First-principles data

Q: What does DFT-PBEsol give for a TiMoN₂(112̄0) slab [P6̄m2, no. 187] (thickness t = 4.3 Å)?
A: The computed band gap is 0.0 eV.

Q: What does DFT-PBEsol give for a neutral C interstitial in body-centered cubic tantalum (supercell size: 32 atoms, reference: pure elements)?
A: The formation energy is -0.9 eV.

Q: What does SCAN give for the (110) surface of AlN [Fm-3m] (7.2 Å film) (remark: doubtful: it includes the strain energy of another functional's geometry)?
A: The surface energy is 3.6 J/m².

Q: What does DFT-PBE give for ordered In₀.₅Ga₀.₅P [R3m, no. 160] (-1% biaxial strain in the (0001) plane ({111} of the parent cubic lattice))?
A: The lattice constant a is 4.012 Å and the lattice constant c is 40.05 Å.

Q: What does revPBE+D3(BJ) give for Mg₃Sn [P6₃/mmc, no. 194]?
A: The formation energy is -0.2 eV per atom.

Task: estimate the DFT-PBEsol result for a Hf₂NbN₃(001) slab [Cmcm, no. 63] (thickness t = 8.9 Å).
Answer: surface energy 1.6 J/m²

Q: What does DFT-PBEsol give for a WMo₂(001) slab [Fmmm, no. 69] (thickness t = 6.7 Å)?
A: The work function is 4.7 eV.

Task: estimate the DFT-PBEsol result for LaSO [Cmce].
Answer: volume 19 Å³ per atom
When it is measured, the volume is 19.43 Å³/atom (diffraction).

Task: estimate the DFT-PBEsol result for a hexagonal close-packed iridium(101̄0) slab (thickness t = 9.4 Å).
Answer: computed band gap 0.0 eV
In experiments on bulk Ir (phase not stated), the band gap is 0 eV (metallic, no gap).

Task: estimate the DFT-PBE result for the (100) surface of CdBiS2Br [C2/m] (6.6 Å film).
Answer: surface energy 0.4 J/m²

Q: What does DFT-PBEsol give for a TaWN₂(100) slab [Pmn2₁, no. 31] (thickness t = 4.6 Å)?
A: The work function is 3.6 eV.

Task: estimate the DFT (LDA) result for the (001) facet of S phase (MgCuAl₂) (thickness t = 14.1 Å) (remark: doubtful: it includes the strain energy of another functional's geometry).
Answer: surface energy 1.6 J/m²